DFT results

Task: estimate the HSE result for Mg2ZnTe2S (Cmc21).
Answer: volume 28.2 Å³/atom

Q: What does HSE give for ullmannite-type IrSbSe (P213)?
A: The calculated band gap is 1.91 eV.

Q: What does HSE give for Cu2 Na1 P1 Se4 (I-42m)?
A: The calculated least direct gap is 2.12 eV.

Task: estimate the r²SCAN result for Ga3 Zn1 Zr4 (Pmm2).
Answer: energy of formation -0.60 eV/atom

Task: estimate the r²SCAN result for the (11-1) face of Ge1 N3 P1 (P21) (remark: may be polar).
Answer: surface energy 1.77 J/m2

Task: estimate the r²SCAN result for V5Ge3 (I4/mcm).
Answer: volume 13.8 Å³/atom
Measurements on V5Ge3 (P63/mcm) find a volume of 14.23 Å³/atom (diffraction).

Task: estimate the r2SCAN+U result for MnVO3-II.
Answer: largest atomic moment 4.14 μB, magnetisation 0.00 T and lead of parallel spins over the best other order -10 meV per magnetic atom

Task: estimate the r²SCAN result for GdMnO3 (Pnma).
Answer: net moment 0.60 μB/atom